Simulation summary

MgZn2-type ScRe<sub>2</sub> by r2SCAN => volume 17.1 Å³/atom; vs expt.: volume 17.23 Å³/atom (diffraction)
BaLu<sub>2</sub>ZnO<sub>5</sub> (barium lutetium zinc oxide) in Immm, No. 71 by r²SCANh => volume 13.3 Å³/atom
LuY4Ag2Au3 in R-3m by r2SCAN => volume 23.0 Å³/atom
LiZrPtTl intermetallic in F-43m, No. 216 by r²SCAN+rVV10 => volume 17.4 Å³/atom
Hg<sub>2</sub>Nb<sub>3</sub>TeS<sub>6</sub> in P-62m, No. 189 by r2SCAN => volume 20.8 Å³/atom
cadmium thiogallate (CdGa<sub>2</sub>S<sub>4</sub>) by r²SCANh => volume 22.8 Å³/atom; vs expt.: volume 22.37 Å³/atom (diffraction)
Cs<sub>2</sub>HgTe<sub>2</sub> (cesium mercury telluride) in I4/mmm, No. 139, NSP calculation by PBE => volume 59.1 Å³/atom
WOCl3 in P-421m by r²SCAN+U+rVV10 => volume 22.2 Å³/atom